Simulation summary

Q: What does r²SCAN give for tungsten (-2% isotropic strain within the (111) plane)?
A: The density of states within about 0.2 eV of the Fermi energy is 0.403 states/eV per atom, the Fermi velocity averaged over the Fermi surface is 8.697 10⁵ m/s, the ħω_p (directional average) is 7.758 eV, the unscreened plasma energy in the basal plane is 7.762 eV, the ħω_p,c is 7.751 eV and the ⟨ρλ⟩ (orientational average) is 8.509 10⁻¹⁶ Ω m².
Experimentally, W (Im-3m) has a product of resistivity and mean free path of 10.1 10⁻¹⁶ Ω m² (film, by Fuchs' model, Fuchs-Sondheimer fit of resistivity against thickness). Experimentally, unstrained W (Im-3m) has a plasma energy of 6.4 eV, a plasma energy of 7 eV (infrared surface-wave interferometry) and a plasma energy of 6.41 eV (Drude fit by eye to infrared optical constants).

Q: What does r²SCAN give for L12 AlZr3 (P = 6 GPa)?
A: The density of states within about 0.2 eV of the Fermi energy is 0.655 states/eV per atom and the Fermi velocity averaged over the Fermi surface is 3.580 10⁵ m/s.

Task: estimate the GGA-PBEsol result for ordered MoGe0.5Si1.5 (space group P4mm).
Answer: ΔEf -0.50 eV/atom

Task: estimate the HSE result for lead metaantimonate (space group P-31m).
Answer: computed electronic band gap 3.14 eV
Experiment gives it a band gap of 3.54 eV (powder, UV-vis diffuse reflectance).

Q: What does revPBE give for Ba4TeS3 (space group Pm-3m)?
A: The ΔEf is -2.11 eV/atom.

Q: What does GGA-PBEsol give for ordered CdS0.5Se0.5 (space group P-4m2) (+2% [001] uniaxial strain)?
A: The lowest ω_opt(Γ) (< 0 if imaginary) is 48.42 cm⁻¹, the average κL at room temperature is 9.333 W/m-K, the κL perpendicular to c at room temperature is 9.334 W/m-K, the lattice thermal conductivity in the c direction at room temperature is 9.331 W/m-K and the direction-averaged lattice contribution to the thermal conductivity at room temperature with every element isotopically pure is 9.618 W/m-K.

Task: estimate the DFT-LDA result for NiAs-type PtSn.
Answer: mean atomic volume 19.6 Å³ per atom
Measurements on PtSn (P63/mmc) find a volume of 19.81 Å³/atom (diffraction).

Task: estimate the LAK result for ScAlN2 (space group R3m) (-0.8% uniaxial strain along [1-100]) (remark: doubtful).
Answer: hole effective mass (harmonic mean over directions) 2.283 m_0